Calculated properties

CsTcF6 (R-3m), -1.5% biaxial strain in the (0001) plane by r²SCAN -> strain normal to the (0001) plane 1.542 %
orthorhombic TiAgCu3Te4 (#23), (001) biaxial strain, ε = -0.8% by r²SCAN -> longest distance from Ti to its first shell of neighbours 3.092 Å, strain normal to the (001) plane 0.834 %
tetragonal CoMnP (#129) by r²SCAN+rVV10 -> volume 11.6 Å³/atom; vs lab value: CoMnP (Pnma): volume 11.64 Å³/atom (diffraction)
tetragonal Sr2Pd4As3Pb (#115), (110) biaxial strain, ε = -1.5% by MACE-MPA-0 (machine-learned potential) -> energy relative to the unstrained cell 2.753 meV/atom, mean in-plane stress, positive in tension -1.362 GPa
tetragonal InAu2Ti (#123) by HSE -> calculated band gap 0.00 eV
A15 Nb3Al (Pm-3n) by r²SCAN -> lattice constant a 5.184 Å, density 7.286 g/cm³, mean distance to the nearest neighbour 2.669 Å; vs lab value: a = 5.187 Å (Cr3Si type), density 7.3 g/cm³ (A15)
wurtzite InSb, under uniaxial strain of +2.4% in the [0001] direction by PET-MAD-S 1.6 (machine-learned potential) -> volume 35.4 Å³/atom; vs lab value: unstrained InSb (F-43m): volume 34.12 Å³/atom (diffraction)
orthorhombic Au5Mg5SrBa (#47) by BEEF-vdW (remark: doubtful: it includes the strain energy of another functional's geometry) -> formation energy -0.52 eV/atom